Benchmark for α-quartz SiO2 (P3121)

Longitudinal speed of sound: calculated: PBE+D3(BJ) 6.107 km/s; SevenNet-0 (machine-learned potential) 6.094 km/s; rigid-ion Morse (force field) 5.936 km/s; PET-OMAD-S (machine-learned potential) 5.798 km/s; DFT (PBEsol) 5.579 km/s; BKS (force field) 6.053 km/s; Vashishta (force field) 5.324 km/s; PET-OMat-S (machine-learned potential) 6.183 km/s; MACE-MPA-0 (machine-learned potential) 6.067 km/s; CHGNet 0.3.0 (machine-learned potential) 6.297 km/s; non-SCC DFTB (tight binding) 5.147 km/s; rev-vdW-DF2 6.107 km/s; r2SCAN meta-GGA 6.033 km/s; DFT (PBE) 5.91 km/s | lab: 6.05 km/s (quartz); 6.02 km/s (from the elastic constants, on a single crystal); 5970 m/s, or 5.97 km/s (quartz, mean over crystal orientations); 5900 m/s, or 5.9 km/s (quartz)
C33: calculated: rigid-ion Morse (force field) 106.3 GPa; BKS (force field) 108.1 GPa; PET-OMat-S (machine-learned potential) 95.92 GPa; non-SCC DFTB (tight binding) 68.17 GPa; rev-vdW-DF2 120.2 GPa; CHGNet 0.3.0 (machine-learned potential) 94.43 GPa; PET-OMAD-S (machine-learned potential) 90.84 GPa; PBE+D3(BJ) 113.9 GPa; DFT (PBE) 89.29 GPa; r2SCAN meta-GGA 106.2 GPa; DFT (PBEsol) 88.57 GPa | lab: 105.98 GPa (α-quartz)
Static dielectric constant: calculated: DFT (PBEsol) 4.641; DFT (PBE) 4.578 | lab: 4.6 (quartz, at 1 kHz); 4.2 (quartz); 4.58 (quartz, single crystal, thickness direction of transducer element)
C13: calculated: PET-OMAD-S (machine-learned potential) 10.1 GPa; PET-OMat-S (machine-learned potential) 15.03 GPa; DFT (PBE) 8.07 GPa; rigid-ion Morse (force field) 11.76 GPa; CHGNet 0.3.0 (machine-learned potential) 29.61 GPa; PBE+D3(BJ) 19.4 GPa; DFT (PBEsol) 5.82 GPa; BKS (force field) 15.88 GPa; non-SCC DFTB (tight binding) 0.51 GPa; r2SCAN meta-GGA 11.89 GPa; rev-vdW-DF2 22.26 GPa | lab: 11.91 GPa (quartz, single crystal, constant electric field); 11.9 GPa (experiment quoted from Kushibiki et al.); 11.94 GPa (296 K, ultrasonic pulse-echo)
Volume: calculated: WC 12.34 Å³/atom; DFT (PBE) 13.37 Å³/atom; SevenNet-0+D3(BJ) (machine-learned potential) 12.62 Å³/atom; MACE-MPA-0+D3(BJ) (machine-learned potential) 12.65 Å³/atom; PBE+D3(BJ) 12.31 Å³/atom; DFT-LDA 11.48 Å³/atom; PW91 12.79 Å³/atom; PET-OMAD-S (machine-learned potential) 12.89 Å³/atom; DFT (PBEsol) 12.9 Å³/atom; CHGNet 0.3.0 (machine-learned potential) 13.82 Å³/atom; r2SCAN+D4 12.42 Å³/atom; PBE+D3 12.13 Å³/atom; r2SCAN meta-GGA 12.63 Å³/atom; rigid-ion Morse (force field) 12.68 Å³/atom | lab: 13.03 Å³/atom (diffraction); 12.56 Å³/atom (diffraction); 12.55 Å³/atom (diffraction)
Young's modulus: calculated: MACE-MPA-0 (machine-learned potential) 90.66 GPa; PET-OMat-S (machine-learned potential) 93.74 GPa; BKS (force field) 92.68 GPa; PBE+D3(BJ) 96.48 GPa; DFT (PBE) 89.51 GPa; non-SCC DFTB (tight binding) 71.64 GPa; CHGNet 0.3.0 (machine-learned potential) 88.57 GPa; rigid-ion Morse (force field) 90.16 GPa; SevenNet-0 (machine-learned potential) 91.7 GPa; DFT (PBEsol) 80.65 GPa; PET-OMAD-S (machine-learned potential) 85.75 GPa; Vashishta (force field) 66.37 GPa; rev-vdW-DF2 96.2 GPa; r2SCAN meta-GGA 96 GPa | lab: 76 GPa (quartz, single crystal, whisker, along whisker axis); 75.8 GPa (quartz, single crystal, whisker, 2-10 micron); 95.6 GPa (single crystal, Hill average of measured single-crystal constants)
Poisson's ratio: calculated: PBE+D3(BJ) 0.135; DFT (PBEsol) 0.037; MACE-MPA-0 (machine-learned potential) 0.067; rev-vdW-DF2 0.15; BKS (force field) 0.12; non-SCC DFTB (tight binding) 0.016; CHGNet 0.3.0 (machine-learned potential) 0.172; SevenNet-0 (machine-learned potential) 0.058; rigid-ion Morse (force field) 0.105; PET-OMAD-S (machine-learned potential) 0.072; Vashishta (force field) 0.212; PET-OMat-S (machine-learned potential) 0.095; r2SCAN meta-GGA 0.084 | lab: 0.08 (quartz); 0.077 (quartz)
Lattice constant a: calculated: DFT (PBE) 5.023 Å; r2SCAN meta-GGA 4.923 Å; DFT (PBEsol) 4.958 Å | lab: 4.921 Å (diffraction); 4.91 Å (α-quartz); 4.913 Å (low quartz (α quartz))
C12: calculated: rigid-ion Morse (force field) 8.78 GPa; non-SCC DFTB (tight binding) 1.79 GPa; CHGNet 0.3.0 (machine-learned potential) 8.59 GPa; PET-OMat-S (machine-learned potential) 7.16 GPa; PET-OMAD-S (machine-learned potential) 6.66 GPa; DFT (PBEsol) 2.89 GPa; r2SCAN meta-GGA 8.73 GPa; PBE+D3(BJ) 18.22 GPa; BKS (force field) 9.09 GPa; rev-vdW-DF2 20.53 GPa; DFT (PBE) -1.36 GPa | lab: 7 GPa (α quartz, single crystal)
C44: calculated: r2SCAN meta-GGA 58.35 GPa; non-SCC DFTB (tight binding) 46.73 GPa; CHGNet 0.3.0 (machine-learned potential) 43.4 GPa; PBE+D3(BJ) 57.33 GPa; DFT (PBEsol) 52.48 GPa; rev-vdW-DF2 58.01 GPa; PET-OMAD-S (machine-learned potential) 52.54 GPa; BKS (force field) 50.01 GPa; DFT (PBE) 52.09 GPa; rigid-ion Morse (force field) 49.43 GPa; PET-OMat-S (machine-learned potential) 54.1 GPa | lab: 57.8 GPa (α (trigonal), single crystal, 298 K); 57.1 GPa (α-quartz, single crystal); 58.2 GPa (quartz, trigonal, single crystal, 298 K)